crystal	symmetry	case	theory	remark	result	experimental value
orthorhombic HfGe₂	No. 63	-	MACE-MPA-0 (machine-learned potential)	-	volume 18 Å³ per atom	volume 18.03 Å³/atom (diffraction)
rock-salt MgO(1 1 0) surface	-	6.0 Å film	HSE06	-	calculated band gap 3.4 eV	bulk MgO (Fm-3m): band gap 7.8 eV (direct)
triclinic Zn₄Si₃GeN₈	No. 1	N-site C (site 6 of 8), 1 in 16	HSE06@PBE	-	calculated widest gap near the Fermi level 2.397 eV; calculated gap between filled and empty levels 1.595 eV; net spin moment of the cell 1 μB; largest spin moment on one atom 0.183 μB	-
tetragonal LiRhO₂	No. 141	Li-site Co, 1 in 8	PBE	-	net spin moment of the cell 2 μB; largest spin moment on one atom 1.975 μB	-
orthorhombic Ta₂O₅	No. 65	-	r2SCAN	doubtful: it includes the strain energy of another functional's geometry	formation energy -3.1 eV per atom	Ta2O5 (phase not stated): formation enthalpy -489 kcal/mol (298 K)
CuAu-ordered In₀.₅Ga₀.₅Sb	-	Ga-site Zn, 1 in 8	SevenNet-0 (machine-learned potential)	-	substitution energy 0.0 eV	-
Ge2TeSe	Pmc21	sheet, 1 layer	LDA	-	calculated band gap 0.8 eV	-
rhombohedral InGaAl₂O₆	No. 146	neutral vacant O site (site 2 of 2), 40-atom cell	PBEsol	-	calculated widest gap near the Fermi level 1.834 eV; calculated gap between filled and empty levels 1.834 eV	-
cubic RuRhGa₂(1 1 0) surface	No. 225	10.6 Å film	PBE	-	work function 4.5 eV	-
monoclinic Ta₅NbN₃	No. 8	-	PBE	-	density 14.21 g/cm³; mean distance to the nearest neighbour 2.157 Å; lattice constant a 5.307 Å; lattice constant b 9.220 Å; lattice constant c 4.965 Å; β of the conventional cell 90.01 °	-
FeSbO4	-	(110) film, about 7 Å thick (on the ordered crystal's own axes), with Se for the outermost O	HSE06	doubtful	net magnetic moment 0.6 μB per atom	-
Y8Cl7F	-	sheet	PBE	-	calculated band gap 0.0 eV	-
rhombohedral Hf₂CN(112̄0) surface	No. 166	8.1 Å film	PBEsol	-	work function 3.3 eV	-
tetragonal SrTiO₂Se	No. 99	neutral vacant O site, 30-atom cell, from the pure elements	SevenNet-0 (machine-learned potential)	-	formation energy 3.7 eV	-
MgCu2-type SrPt₂	-	neutral H interstitial defect, 24-atom cell, Pt-rich	MACE-MPA-0 (machine-learned potential)	-	formation energy 0.2 eV	-
orthorhombic Si₂CGe(1 0 0) surface	No. 31	10.0 Å film	PBEsol	-	ionization potential 4.9 eV	-